(101)-oriented Ti5ZnSb2 surface in I4/mcm, 11.4 Å film by DFT (LDA) => density of states within about 0.2 eV of the Fermi energy 1.139 states/eV per atom
Ta6Ag3Au in Amm2 by DFT-PBEsol (remark: doubtful: it relaxed to a cell whose proportions differ from the given one's by over 8%) => polycrystalline longitudinal sound velocity 4.302 km s⁻¹, polycrystalline transverse sound velocity 2.167 km s⁻¹, θD from the mean sound velocity 280.4 K
(001)-oriented TiNiCu2 surface in P4/nmm, 10.4 Å film by hybrid DFT (HSE06) (remark: doubtful: it includes the strain energy of another functional's geometry) => γ_surf 2.0 J m-2
Mo4GaGeC2 in P-6m2, Sb-on-Ge substitution, 1 in 4 by hybrid DFT (HSE06) => substitution energy 0.9 eV
hafnium(IV) oxide (HfO2) in Pbcn by r2SCAN+D3(BJ) => ΔHf -3.8 eV/atom; vs lab value: HfO2 (phase not stated): formation enthalpy = -1114 kJ/mol (298 K)
LaRhGa3 in I4mm, (100) surface, 6.4 Å film by DFT-PBEsol => E_vac − EF 4.0 eV
(010)-oriented Y2Ni2Ga surface in Immm, 13.2 Å film by r2SCAN+rVV10 => E_vac − EF 3.8 eV
Ni5SiSe2 in I4/mmm by HSEsol => density of states within about 0.2 eV of the Fermi energy 0.378 states/eV per atom
(11-20)-oriented ZrAuCu surface in P-6m2, 8.9 Å film by DFT (r2SCAN) => E_vac − EF 4.3 eV
Ca2IrRh3 in R-3m by DFT-PBEsol => density of states within about 0.4 eV of the Fermi energy 1.056 states/eV per atom
Fe4Pt3Pd2 in C2/m, (100) surface, 8.0 Å film by HSE12s => density of states within about 0.2 eV of the Fermi energy 0.306 states/eV per atom, largest single-site spin moment (m_max) 3.667 Bohr magnetons
Cs4CdFeF8 in Cmmm by hybrid DFT (HSE06) => volumetric mass density 4.868 g/cm3, mean nearest-neighbour (NN) spacing 2.392 Å, cell length a 6.292 Å, lattice constant b 14.68 Å, length of lattice vector c 6.293 Å, average distance d_avg from Cd to the 6 nearest atoms 2.253 Å
hexagonal Ti3Sn, Pb-on-Sn substitution, 25% Pb by AM05 => density of states within about 0.4 eV of the Fermi energy 1.226 states/eV per atom
Fe2IrRh6 in C2/m by DFT-PBEsol => ΔHf 0.0 eV/atom
ScIr2In in Fm-3m, neutral In vacancy, 32-atom cell, from the pure elements by DFT-PBEsol => energy of formation 3.5 eV
Cu2Al2S2TeSe in Pm by PET-MAD-S 1.6 (machine-learned potential) => arithmetic mean of the Voigt and Reuss shear moduli 27.71 GPa, VRH Young's modulus 72.81 GPa, highest Γ-point phonon frequency of the simulation cell 436.9 cm-1, mixing energy relative to CuAlSTe and CuAlSSe in the Ama2 structure 4.183 meV per atom, Voigt-Reuss-Hill Poisson ratio ν_VRH 0.314, polycrystalline longitudinal sound velocity 4.809 km s⁻¹
YTlSeTe in R3m, Sn-on-Y substitution, 1 in 7 by hybrid DFT (HSE06) => calculated widest DOS gap near the Fermi level EF 1.465 eV, calculated electronic gap between occupied and empty levels 0.000 eV
SrAgTeF in P4/nmm, Sb substituting for Te, 1 in 8 by r2SCAN+D3(BJ)-ATM => calculated widest DOS gap near the Fermi level EF 1.506 eV, calculated electronic gap between occupied and empty levels 0.000 eV
(100)-oriented TiNb3Ga2 surface in Cmmm, 10.7 Å film by DFT-PBEsol => γ_surf 2.3 J m-2
MgCdHg6Se8 in Amm2 by DFT (r2SCAN) => cell length a 8.716 Å, lattice constant b 8.703 Å, length of lattice vector c 12.29 Å
ScAg2CoF7 in Imma by DFT (r2SCAN) (remark: not the ground state; doubtful: the run may have ended in a false, metastable or unconverged electronic or spin state) => cell length a 7.410 Å, lattice constant b 10.61 Å, length of lattice vector c 7.807 Å; vs lab value: a = 7.497, b = 10.64, c = 7.789 Å (powder, on the paper's own axes)
dibarium silicide (Ba2Si) in Pnma, (001) slab, 10.0 Å film by WC => electron affinity 1.9 eV
Pd2Ni6N, (111) surface slab, about 8 Å thick (on the ordered crystal's own axes), with V for the outermost Ni by DFT (LDA) => density of states within about 0.2 eV of the Fermi energy 1.244 states/eV per atom
Pt3Pd7 in C2/m by EAM (force field) (remark: without LO-TO splitting) => highest phonon wavenumber at q = 0 (without LO–TO splitting) 210 cm-1
YZrPSe in R3m by DFT-PBEsol => density of states within about 0.4 eV of the Fermi energy 0.339 states/eV per atom
TaRh2Ni in P4/mmm, neutral H interstitial, 32-atom cell by WC => density of states within about 0.4 eV of the Fermi energy 0.625 states/eV per atom
SnGeSe4, Sb-on-Sn substitution in a sheet, 1 in 4 by WC (remark: doubtful: it includes the strain energy of another functional's geometry) => substitution energy 0.4 eV
(001)-oriented Cr2As surface in P4/nmm, 12.4 Å film by PET-OMat-S (machine-learned potential) => γ_surf 1.0 J m-2
B6C in R-3m, Ge-on-B substitution (next to 1 C), 1 in 48 by DFT (LDA) (remark: doubtful: it includes the strain energy of another functional's geometry) => substitution energy 2.5 eV
CsMgInAs2 in C2/m, (010) surface, 4.4 Å film by N12-SX => electron affinity 2.2 eV
(001)-oriented PdNi surface in C2/m, 13.0 Å film by DFT-PBEsol => mean nearest-neighbour (NN) spacing 2.503 Å, distance between the top and bottom atomic planes of the slab 11.50 Å, shortest nearest-neighbor distance 2.455 Å
TlAgAlF5 in Imm2 by hybrid DFT (HSE06) => calculated band-gap energy 5.2 eV